First-principles data

crystal  space group  system  method  volume [Å³/atom]  lab value
CdNa2Pb  F-43m, no. 216  -  PBE+SOC  26.6  volume = 25.22 Å³/atom (diffraction)
CdSb-type SbZn  -  at 6 GPa  PET-OMat-S (machine-learned potential)  22.9  SbZn (Pbca) at ambient pressure: volume = 24.41 Å³/atom (diffraction)